First-principles data

rhombohedral HfNb₂Zn₆ in R-3m was studied in r2SCAN, where its ωp equals 2.84 eV, its root mean square (RMS) electron velocity on the Fermi surface equals 3.76 ×10⁵ m/s, its resistivity–mean free path product (ρλ) equals 24.3 ×10⁻¹⁶ Ω m², its lowest Drude plasma frequency equals 2.23 eV, its largest intraband plasma frequency equals 3.78 eV and its ρ × λ (best axis) equals 14.9 ×10⁻¹⁶ Ω m².

Within r2SCAN+rVV10, trigonal La₃PTe₂ in P-3m1 is found to have an ωp of 3.54 eV, a root mean square (RMS) electron velocity on the Fermi surface of 5.72 ×10⁵ m/s, a resistivity–mean free path product (ρλ) of 23.7 ×10⁻¹⁶ Ω m², a lowest Drude plasma frequency of 3.43 eV, a largest intraband plasma frequency of 3.74 eV and a ρ × λ (best axis) of 22.1 ×10⁻¹⁶ Ω m².

Within r2SCAN, monoclinic PtRhZn in Pm is found to have an ωp of 5.71 eV, a root mean square (RMS) electron velocity on the Fermi surface of 5.44 ×10⁵ m/s, a resistivity–mean free path product (ρλ) of 8.63 ×10⁻¹⁶ Ω m², a lowest Drude plasma frequency of 4.58 eV, a largest intraband plasma frequency of 6.62 eV and a ρ × λ (best axis) of 6.50 ×10⁻¹⁶ Ω m².

Within r2SCAN, HgPt2Se3 in P-3m1 is found to have an ωp of 1.76 eV, a root mean square (RMS) electron velocity on the Fermi surface of 4.63 ×10⁵ m/s, a resistivity–mean free path product (ρλ) of 82.8 ×10⁻¹⁶ Ω m², a lowest Drude plasma frequency of 1.38 eV, a largest intraband plasma frequency of 1.92 eV and a ρ × λ (best axis) of 71.5 ×10⁻¹⁶ Ω m².

Within r2SCAN, monoclinic Au₂NRhSr₆ in P2₁/c is found to have an ωp of 1.71 eV, a root mean square (RMS) electron velocity on the Fermi surface of 2.65 ×10⁵ m/s, a resistivity–mean free path product (ρλ) of 48.2 ×10⁻¹⁶ Ω m², a lowest Drude plasma frequency of 1.62 eV, a largest intraband plasma frequency of 1.82 eV and a ρ × λ (best axis) of 42.9 ×10⁻¹⁶ Ω m².

CaZr2Pd3 in P4/mmm was studied in r2SCAN, where its ωp equals 4.35 eV, its root mean square (RMS) electron velocity on the Fermi surface equals 4.46 ×10⁵ m/s, its resistivity–mean free path product (ρλ) equals 12.4 ×10⁻¹⁶ Ω m², its lowest Drude plasma frequency equals 2.92 eV, its largest intraband plasma frequency equals 4.92 eV and its ρ × λ (best axis) equals 9.91 ×10⁻¹⁶ Ω m².

orthorhombic TaTe₂ in Pnma was studied in r2SCAN+rVV10, where its ωp equals 2.57 eV, its root mean square (RMS) electron velocity on the Fermi surface equals 3.85 ×10⁵ m/s, its resistivity–mean free path product (ρλ) equals 30.6 ×10⁻¹⁶ Ω m², its lowest Drude plasma frequency equals 1.57 eV, its largest intraband plasma frequency equals 3.85 eV and its ρ × λ (best axis) equals 13.8 ×10⁻¹⁶ Ω m². Experimentally, TaTe2 (C2/m) has a plasma energy of 2.83 eV (in the basal plane, 300 K, ab-plane reflectance).

tetragonal BaIn₂Mg₄ in P4₂/mnm was studied in r2SCAN, where its ωp equals 3.28 eV, its root mean square (RMS) electron velocity on the Fermi surface equals 4.29 ×10⁵ m/s, its resistivity–mean free path product (ρλ) equals 21.5 ×10⁻¹⁶ Ω m², its lowest Drude plasma frequency equals 3.23 eV, its largest intraband plasma frequency equals 3.38 eV and its ρ × λ (best axis) equals 20.5 ×10⁻¹⁶ Ω m².

Within r2SCAN, tetragonal FeNi₄ in I4/m is found to have an ωp of 6.11 eV, a root mean square (RMS) electron velocity on the Fermi surface of 3.88 ×10⁵ m/s, a resistivity–mean free path product (ρλ) of 7.99 ×10⁻¹⁶ Ω m², a lowest Drude plasma frequency of 6.06 eV, a largest intraband plasma frequency of 6.13 eV and a ρ × λ (best axis) of 7.75 ×10⁻¹⁶ Ω m².

Within r2SCAN, tetragonal Al₂FePdPt₂Ti₂ in P-4m2 is found to have an ωp of 3.31 eV, a root mean square (RMS) electron velocity on the Fermi surface of 3.49 ×10⁵ m/s, a resistivity–mean free path product (ρλ) of 16.6 ×10⁻¹⁶ Ω m², a lowest Drude plasma frequency of 3.24 eV, a largest intraband plasma frequency of 3.43 eV and a ρ × λ (best axis) of 15.2 ×10⁻¹⁶ Ω m².

GeIrO4 in Cmmm was studied in r2SCAN, where its ωp equals 1.36 eV, its root mean square (RMS) electron velocity on the Fermi surface equals 1.68 ×10⁵ m/s, its resistivity–mean free path product (ρλ) equals 48.1 ×10⁻¹⁶ Ω m², its lowest Drude plasma frequency equals 1.22 eV, its largest intraband plasma frequency equals 1.55 eV and its ρ × λ (best axis) equals 44.6 ×10⁻¹⁶ Ω m².

orthorhombic AgY₂Zn₅ in Cmcm was studied in r2SCAN, where its ωp equals 3.76 eV, its root mean square (RMS) electron velocity on the Fermi surface equals 4.55 ×10⁵ m/s, its resistivity–mean free path product (ρλ) equals 17.0 ×10⁻¹⁶ Ω m², its lowest Drude plasma frequency equals 2.54 eV, its largest intraband plasma frequency equals 4.75 eV and its ρ × λ (best axis) equals 11.0 ×10⁻¹⁶ Ω m².

Within r2SCAN+rVV10, monoclinic BiLa₆Si₂Te₃ in C2/m is found to have an ωp of 2.52 eV, a root mean square (RMS) electron velocity on the Fermi surface of 5.81 ×10⁵ m/s, a resistivity–mean free path product (ρλ) of 46.6 ×10⁻¹⁶ Ω m², a lowest Drude plasma frequency of 2.18 eV, a largest intraband plasma frequency of 2.80 eV and a ρ × λ (best axis) of 39.1 ×10⁻¹⁶ Ω m².

tetragonal AuGa₂Sc in P4/mmm was studied in r2SCAN, where its ωp equals 6.60 eV, its root mean square (RMS) electron velocity on the Fermi surface equals 8.80 ×10⁵ m/s, its resistivity–mean free path product (ρλ) equals 10.2 ×10⁻¹⁶ Ω m², its lowest Drude plasma frequency equals 6.11 eV, its largest intraband plasma frequency equals 6.83 eV and its ρ × λ (best axis) equals 9.58 ×10⁻¹⁶ Ω m².

rhombohedral Cu₃Se₃Sr in R-3 was studied in r2SCAN, where its ωp equals 2.15 eV, its root mean square (RMS) electron velocity on the Fermi surface equals 2.60 ×10⁵ m/s, its resistivity–mean free path product (ρλ) equals 30.3 ×10⁻¹⁶ Ω m², its lowest Drude plasma frequency equals 1.49 eV, its largest intraband plasma frequency equals 2.41 eV and its ρ × λ (best axis) equals 24.0 ×10⁻¹⁶ Ω m².

Within r2SCAN, monoclinic Ag₈GaIn₂ in C2/m is found to have an ωp of 7.04 eV, a root mean square (RMS) electron velocity on the Fermi surface of 11.1 ×10⁵ m/s, a resistivity–mean free path product (ρλ) of 11.5 ×10⁻¹⁶ Ω m², a lowest Drude plasma frequency of 6.79 eV, a largest intraband plasma frequency of 7.33 eV and a ρ × λ (best axis) of 10.8 ×10⁻¹⁶ Ω m².

Within r2SCAN, tetragonal CrIrNi₂ in I-4m2 is found to have an ωp of 4.15 eV, a root mean square (RMS) electron velocity on the Fermi surface of 3.24 ×10⁵ m/s, a resistivity–mean free path product (ρλ) of 9.72 ×10⁻¹⁶ Ω m², a lowest Drude plasma frequency of 2.39 eV, a largest intraband plasma frequency of 4.80 eV and a ρ × λ (best axis) of 7.44 ×10⁻¹⁶ Ω m².

Within r2SCAN, tetragonal MoZr₅ in P4/mmm is found to have an ωp of 4.89 eV, a root mean square (RMS) electron velocity on the Fermi surface of 3.64 ×10⁵ m/s, a resistivity–mean free path product (ρλ) of 8.01 ×10⁻¹⁶ Ω m², a lowest Drude plasma frequency of 3.41 eV, a largest intraband plasma frequency of 5.49 eV and a ρ × λ (best axis) of 6.34 ×10⁻¹⁶ Ω m².

Ti2NbMo3 in Cmmm was studied in r2SCAN, where its ωp equals 5.94 eV, its root mean square (RMS) electron velocity on the Fermi surface equals 3.93 ×10⁵ m/s, its resistivity–mean free path product (ρλ) equals 6.16 ×10⁻¹⁶ Ω m², its lowest Drude plasma frequency equals 5.39 eV, its largest intraband plasma frequency equals 6.86 eV and its ρ × λ (best axis) equals 4.71 ×10⁻¹⁶ Ω m².

orthorhombic AlCoLa in Pbcm was studied in r2SCAN, where its ωp equals 2.14 eV, its root mean square (RMS) electron velocity on the Fermi surface equals 2.47 ×10⁵ m/s, its resistivity–mean free path product (ρλ) equals 28.6 ×10⁻¹⁶ Ω m², its lowest Drude plasma frequency equals 1.36 eV, its largest intraband plasma frequency equals 2.47 eV and its ρ × λ (best axis) equals 22.7 ×10⁻¹⁶ Ω m².

Within r2SCAN, Sc4Pt2Zn5 in P2/m is found to have an ωp of 3.67 eV, a root mean square (RMS) electron velocity on the Fermi surface of 4.06 ×10⁵ m/s, a resistivity–mean free path product (ρλ) of 16.1 ×10⁻¹⁶ Ω m², a lowest Drude plasma frequency of 3.29 eV, a largest intraband plasma frequency of 4.12 eV and a ρ × λ (best axis) of 13.8 ×10⁻¹⁶ Ω m².

Within r2SCAN, Pd8Ge2Se in C2/m is found to have an ωp of 4.03 eV, a root mean square (RMS) electron velocity on the Fermi surface of 5.43 ×10⁵ m/s, a resistivity–mean free path product (ρλ) of 17.4 ×10⁻¹⁶ Ω m², a lowest Drude plasma frequency of 3.13 eV, a largest intraband plasma frequency of 4.43 eV and a ρ × λ (best axis) of 14.1 ×10⁻¹⁶ Ω m².

Within r2SCAN, orthorhombic CoGa₂La in Cmmm is found to have an ωp of 1.53 eV, a root mean square (RMS) electron velocity on the Fermi surface of 1.69 ×10⁵ m/s, a resistivity–mean free path product (ρλ) of 39.8 ×10⁻¹⁶ Ω m², a lowest Drude plasma frequency of 1.25 eV, a largest intraband plasma frequency of 1.86 eV and a ρ × λ (best axis) of 28.6 ×10⁻¹⁶ Ω m².

Within r2SCAN, monoclinic HfNiS₃Sr in P2₁/m is found to have an ωp of 1.04 eV, a root mean square (RMS) electron velocity on the Fermi surface of 2.44 ×10⁵ m/s, a resistivity–mean free path product (ρλ) of 126 ×10⁻¹⁶ Ω m², a lowest Drude plasma frequency of 0.61 eV, a largest intraband plasma frequency of 1.37 eV and a ρ × λ (best axis) of 75.0 ×10⁻¹⁶ Ω m².

Within r2SCAN, rhombohedral Ca₂Cu₅Zn₁₂ in R-3m is found to have an ωp of 4.65 eV, a root mean square (RMS) electron velocity on the Fermi surface of 6.33 ×10⁵ m/s, a resistivity–mean free path product (ρλ) of 15.7 ×10⁻¹⁶ Ω m², a lowest Drude plasma frequency of 4.64 eV, a largest intraband plasma frequency of 4.66 eV and a ρ × λ (best axis) of 15.3 ×10⁻¹⁶ Ω m².

Yb-124 (Ba₂Cu₄O₈Yb) was studied in r2SCAN, where its ωp equals 2.39 eV, its root mean square (RMS) electron velocity on the Fermi surface equals 4.21 ×10⁵ m/s, its resistivity–mean free path product (ρλ) equals 38.9 ×10⁻¹⁶ Ω m², its lowest Drude plasma frequency equals 0.35 eV, its largest intraband plasma frequency equals 3.99 eV and its ρ × λ (best axis) equals 14.7 ×10⁻¹⁶ Ω m².

Within r2SCAN, orthorhombic Co₃Ir in Pmmn is found to have an ωp of 5.16 eV, a root mean square (RMS) electron velocity on the Fermi surface of 4.02 ×10⁵ m/s, a resistivity–mean free path product (ρλ) of 8.78 ×10⁻¹⁶ Ω m², a lowest Drude plasma frequency of 4.78 eV, a largest intraband plasma frequency of 5.66 eV and a ρ × λ (best axis) of 6.75 ×10⁻¹⁶ Ω m².

TiMn2B2 in I4/mmm was studied in r2SCAN, where its ωp equals 2.99 eV, its root mean square (RMS) electron velocity on the Fermi surface equals 2.36 ×10⁵ m/s, its resistivity–mean free path product (ρλ) equals 13.9 ×10⁻¹⁶ Ω m², its lowest Drude plasma frequency equals 2.74 eV, its largest intraband plasma frequency equals 3.43 eV and its ρ × λ (best axis) equals 10.5 ×10⁻¹⁶ Ω m².

orthorhombic Al₄Ba₂CuPd in Amm2 was studied in r2SCAN, where its ωp equals 3.71 eV, its root mean square (RMS) electron velocity on the Fermi surface equals 5.12 ×10⁵ m/s, its resistivity–mean free path product (ρλ) equals 19.5 ×10⁻¹⁶ Ω m², its lowest Drude plasma frequency equals 2.86 eV, its largest intraband plasma frequency equals 4.24 eV and its ρ × λ (best axis) equals 15.8 ×10⁻¹⁶ Ω m².

tetragonal IrNb₂Pd in P4/mmm was studied in r2SCAN, where its ωp equals 6.80 eV, its root mean square (RMS) electron velocity on the Fermi surface equals 5.97 ×10⁵ m/s, its resistivity–mean free path product (ρλ) equals 6.89 ×10⁻¹⁶ Ω m², its lowest Drude plasma frequency equals 6.70 eV, its largest intraband plasma frequency equals 7.02 eV and its ρ × λ (best axis) equals 6.89 ×10⁻¹⁶ Ω m².

tetragonal CrMo₂Si in P4₂/mmc was studied in r2SCAN, where its ωp equals 4.56 eV, its root mean square (RMS) electron velocity on the Fermi surface equals 4.81 ×10⁵ m/s, its resistivity–mean free path product (ρλ) equals 11.6 ×10⁻¹⁶ Ω m², its lowest Drude plasma frequency equals 4.51 eV, its largest intraband plasma frequency equals 4.65 eV and its ρ × λ (best axis) equals 11.2 ×10⁻¹⁶ Ω m².

hexagonal Au₄LaPd in P-6m2 was studied in r2SCAN, where its ωp equals 4.61 eV, its root mean square (RMS) electron velocity on the Fermi surface equals 6.16 ×10⁵ m/s, its resistivity–mean free path product (ρλ) equals 15.3 ×10⁻¹⁶ Ω m², its lowest Drude plasma frequency equals 3.81 eV, its largest intraband plasma frequency equals 5.88 eV and its ρ × λ (best axis) equals 10.2 ×10⁻¹⁶ Ω m².